{"formula": "LuLaTe6", "case": "freestanding sheet, +1.2% equibiaxial in-plane strain", "xc": "DFT-PBEsol", "average nearest-neighbor distance ⟨dNN⟩ [Å]": 3.124, "z_max − z_min of the atomic positions [Å]": 9.079, "shortest Te nearest-neighbour distance [Å]": 3.082, "d_max from Te to its first coordination shell [Å]": 3.358}
{"formula": "Al3PAs2", "sg": "Imm2, orthorhombic", "case": "under uniaxial strain of +2% in the [100] direction", "xc": "DFT-PBE", "remark": "without LO-TO splitting", "ω_max(Γ) [cm⁻¹]": 406}
{"formula": "T′-La2PdO4", "sg": "I4/mmm", "xc": "DFT-PBE", "computed band gap Eg [eV]": 0.0}
{"formula": "lanthanum lutetium oxide (LaLuO3)", "sg": "P3m1, trigonal", "xc": "DFT-PBE", "remark": "doubtful: the cell is unstable against strain in DFT", "elastic stiffness c11 [GPa]": 205.4, "elastic stiffness c12 [GPa]": 141.2, "elastic stiffness c13 [GPa]": 77.25, "elastic stiffness c33 [GPa]": 141.6, "elastic stiffness c44 [GPa]": 62.26}
{"formula": "La2ScAlO6", "sg": "R-3, rhombohedral", "xc": "SCAN", "remark": "doubtful", "hole effective mass mh* harmonically averaged over directions [m0]": 1.064}
{"formula": "copper (Cu)", "sg": "Fd-3m, cubic", "xc": "CHGNet 0.3.0 (machine-learned potential)", "remark": "without LO-TO splitting", "ω_max(Γ) [cm⁻¹]": 393}
{"formula": "Mo3C2", "sg": "P6_3/mmc, hexagonal", "case": "at the lattice parameters of Ti3C2", "xc": "DFT-r2SCAN", "computed band gap Eg [eV]": 0.0, "experiment": "unstrained Mo3C2 (complex hexagonal, P63/mmc): band gap = 0 eV (a metal, no gap)"}
{"formula": "ordered AlTe0.25Se0.25S0.5", "sg": "P3m1, trigonal", "xc": "rSCAN", "remark": "doubtful: it includes the strain energy of another functional's geometry", "ΔEf [eV/atom]": -0.8}
{"formula": "AuCuCd2Pb2", "sg": "F222, orthorhombic", "case": "+3% uniaxial deformation along [001], cell otherwise fixed", "xc": "DFT-PBE", "near-Fermi-level density of states (DOS, window half-width ≈ 0.2 eV) [states/eV per atom]": 0.354, "strain energy per atom [meV per atom]": 3.395}
{"formula": "ordered In0.5Ga1.5O3", "sg": "Cm, monoclinic", "xc": "DFT-PBE", "a-axis lattice constant [Å]": 12.80, "cell parameter along the b axis [Å]": 3.173, "unit-cell edge length c [Å]": 6.004, "calculated density [g/cm³]": 5.869, "average nearest-neighbor distance ⟨dNN⟩ [Å]": 1.908, "lattice angle β of the conventional cell [deg]": 102.9}
{"formula": "beta-LiVAsO5", "case": "under uniaxial strain of -0.75% in the [100] direction", "xc": "DFT-PBE", "net spin moment [Bohr magnetons per atom]": 0.1}
{"formula": "gallium nitride (GaN)", "case": "(0001) plane strained biaxially by +1.5%", "xc": "DFT-PBE", "mean atomic volume [Å3/atom]": 12, "experiment": "unstrained GaN (P63mc): volume = 11.52 Å³/atom (diffraction)"}
{"formula": "NbW3S8", "sg": "Imm2", "xc": "r2SCAN+rVV10", "remark": "doubtful: it includes the strain energy of another functional's geometry", "ΔEf [eV/atom]": -1.0}
{"formula": "rhombohedral molybdenum diboride", "xc": "DFT-PBE", "mean atomic volume [Å3/atom]": 9, "experiment": "MoB2 (P6/mmm): volume = 8.14 Å³/atom (diffraction)"}
{"formula": "LiPbTiH6", "sg": "F-43m", "xc": "DFT-PBE", "remark": "doubtful", "DOS spin polarization near EF [%]": 57.53}
{"formula": "ordered Hg0.5Zn0.5Te", "sg": "P-4m2, tetragonal", "xc": "DFT-PBE", "a-axis lattice constant [Å]": 4.527, "unit-cell edge length c [Å]": 6.460, "calculated density [g/cm³]": 6.538, "average nearest-neighbor distance ⟨dNN⟩ [Å]": 2.742}
{"formula": "Ba2SrHf3O9", "sg": "Cmmm, orthorhombic", "xc": "DFT-PBEsol", "ΔEf [eV/atom]": -3.4}
{"formula": "L12 PdCu3", "xc": "DFT-PBEsol", "near-Fermi-level density of states (DOS, window half-width ≈ 0.2 eV) [states/eV per atom]": 0.366, "VRH shear modulus G [GPa]": 58.26, "VRH Young's modulus [GPa]": 157.4, "elastic stiffness c11 [GPa]": 217.6, "elastic stiffness c12 [GPa]": 154.9, "elastic stiffness c44 [GPa]": 88.07}
{"formula": "GaAlN2", "sg": "P3m1", "case": "+1% biaxial strain in the (0001) plane", "xc": "DFT-PBE", "strain energy per atom [meV per atom]": 2.817, "mean biaxial stress (tension positive) [GPa]": 4.098}
{"formula": "Ge2N2O", "sg": "Cmc2_1, orthorhombic", "xc": "DFT (LDA)", "remark": "doubtful: it includes the strain energy of another functional's geometry", "ΔEf [eV/atom]": -0.9}
{"formula": "Zr2Nb6C3N5", "sg": "P3m1, trigonal", "case": "(0001) plane strained biaxially by +1.5%", "xc": "DFT-PBE", "a-axis lattice constant [Å]": 3.118, "unit-cell edge length c [Å]": 22.69, "calculated density [g/cm³]": 7.352, "average nearest-neighbor distance ⟨dNN⟩ [Å]": 2.278, "shortest Nb nearest-neighbour distance [Å]": 2.250, "d_max from Nb to its first coordination shell [Å]": 2.306}
{"formula": "GeSi13", "sg": "R3m, rhombohedral", "case": "(0001) plane strained biaxially by +1%", "xc": "DFT-PBE", "computed band gap Eg [eV]": 0.5}
{"formula": "ordered Sn0.5Ge0.5", "sg": "Pmma, orthorhombic", "case": "under uniaxial strain of +0.8% in the [100] direction", "xc": "GFN1-xTB (tight binding)", "strain energy per atom [meV per atom]": 0.384, "σ (uniaxial, tension positive) [GPa]": 0.301}
{"formula": "olivine-type lithium iron arsenate", "xc": "MACE-MPA-0 (machine-learned potential)", "VRH shear modulus G [GPa]": 30.81, "VRH Young's modulus [GPa]": 82.24}